DFT results

## PbRbF3 in R-3
r²SCAN results
formation energy from the elements: -2.7 eV per atom

## CdAgTlSe2 in P-3m1
r2SCAN+rVV10 results
atomic volume: 27 Å³/atom

## AlEuCa2O5 in P4mm
r²SCAN results
rigidity modulus: 91 GPa
Young's modulus E: 226 GPa

## PdMn4 in I4/mmm
r²SCAN results
largest atom-resolved magnetic moment: 3.94 Bohr magnetons
net magnetization: 0.00 T
magnitude of the spin polarisation of the Fermi-level density of states: 0.0 %
energy change from FM to the most stable non-FM ordering: -231 meV per magnetic atom

## ZnCuMg in Imma
r²SCAN results
formation energy from the elements: -0.2 eV per atom

## Au2O3 in Fdd2
r2SCAN+rVV10 results
rigidity modulus: 46 GPa
Young's modulus E: 122 GPa

## AlTlS2 in C2/c
PBE results
calculated density: 4.28 g cm⁻³
energy relative to competing phases: 14 meV per atom
energy of cohesion: 3.78 eV per atom

## LiHS in Ama2
r2SCAN+rVV10 results
calculated band gap: 3.9 eV

## K3P7 in R3m
HSEsol results
formation energy from the elements: -0.3 eV per atom

## AlNa3P2 in Ibam
PBE results
atomic volume: 23 Å³/atom
measured: volume 22.63 Å³/atom (diffraction)

## (CH5N)(S6)2 in P1
rev-vdW-DF2 results
calculated density: 2.01 g cm⁻³
energy relative to competing phases: 88 meV per atom

## KInS2 in I-42d
HSEsol results
atomic volume: 28 Å³/atom
measured: KInS2 (C2/c): volume 27.91 Å³/atom (diffraction)